Crystal  Symmetry  Case  Method  Remark  Atomic volume [Å³ per atom]  measured
Mn-Pt-Ni compound Mn3PtNi8  P4/mmm, tetragonal  +1.2% biaxial strain parallel to (001)  PET-OMat-S (machine-learned potential)  -  12  -
rutile F2Mg  -  -1% biaxial strain parallel to (001)  SevenNet-0 (machine-learned potential)  -  11  unstrained F2Mg (P42/mnm): volume = 10.88 Å³/atom (diffraction)
Ge2Ni3SiTi3  P-6, hexagonal  -  optB88-vdW  -  14  -
Au4FN  P-43m, cubic  pressurized to 10 GPa  PW91  -  17  -
Co2OSeI2  P4mm  -  PBE  -  22  -
ZrMnAuIn  P4mm  +1% biaxial strain in the (110) plane  SevenNet-l3i5 (machine-learned potential)  doubtful: it relaxed to a cell whose proportions differ from the given one's by over 8%  19  -
strontium iridium oxide Sr3Ir2O7  Ccce, orthorhombic  uniaxial [100] strain of +2%  PBEsol  -  13  -
AsGa3N2  P3m1, trigonal  -  PBE  -  15  -
Lu2HfSiO7  Cm  -  RPBE  -  15  -
hieratite (F6K2Si)  -  uniaxial [001] strain of -0.8%  PET-OMat-S (machine-learned potential)  -  16  unstrained F6K2Si (Fm-3m): volume = 14.99 Å³/atom (diffraction)
AlC2Hf4Si  Pm, monoclinic  pressurized to 20 GPa  PET-OMAD-S (machine-learned potential)  -  14  -
10H-CSi  P3m1, trigonal  uniaxial [0001] strain of -2%  PBEsol  -  10  unstrained CSi (P3m1): volume = 10.34 Å³/atom (diffraction)
Mg2SnGeO6  R3  -  SevenNet-l3i5 (machine-learned potential)  -  11  -
Cu2GaAlS4  I-4  +0.75% biaxial strain in the (001) plane  vdW-DF2  -  21  -
Mn-Co-Ni compound Mn2CoNi  P4/mmm, tetragonal  -  MEAM (force field)  doubtful: it relaxed to a cell whose proportions differ from the given one's by over 8%  11  -
pre-perovskite O3PbTi  I4/m, tetragonal  -  SevenNet-0 (machine-learned potential)  -  15  volume = 14.65 Å³/atom (293 K, diffraction)
rutile GeO2  P42/mnm, tetragonal  TiO2 (rutile) type input geometry  PBEsol  -  10  volume = 9.20 Å³/atom (diffraction)
half-Heusler FeSbTa  -  -  PBEsol  -  17  -
Ga2NSb  P3m1, trigonal  -  PBE  -  20  -
lead silicide PbSi7  Pm, monoclinic  -  PBE  -  22  -
Mg4SSe3  Pm, monoclinic  -  PBEsol  -  25  -
Mo2SSe7W2  Pm, monoclinic  +4.5% biaxial strain parallel to (001)  r2SCAN+D3(BJ)  -  22  -
rock salt BiLu  -  -  PBEsol+D3(BJ)  -  28  -
SSeSn2  Imma, orthorhombic  -  PET-OMat-S (machine-learned potential)  -  26  -
gamma-CuI  -  sphalerite-type input structure  PET-OMat-S+D3(BJ) (machine-learned potential)  -  26  volume = 27.74 Å³/atom (diffraction)
hafnium titanium silicide HfTi3Si4  Pmmm, orthorhombic  -  PBEsol  -  15  -
MnV2O6  C2/m  at 16 GPa  LDA  -  9  -
CN2Nb2Ta  Imm2, orthorhombic  -1% biaxial strain parallel to (010)  PET-OMat-S (machine-learned potential)  -  11  -
Hf4ZrN5  R-3m  at 10 GPa  PET-MAD-S 1.6 (machine-learned potential)  -  11  -
vanadium tin sulfide VSn3S8  R-3m, rhombohedral  -  PET-OMat-S (machine-learned potential)  -  23  -
Ce-Al-Sn compound CeAlSn  I41md, tetragonal  -  PBEsol  -  25  -
Pt-Ga-Pb compound Pt6GaPb  P4/mmm, tetragonal  +1.5% biaxial strain parallel to (100)  r2SCAN  -  16  -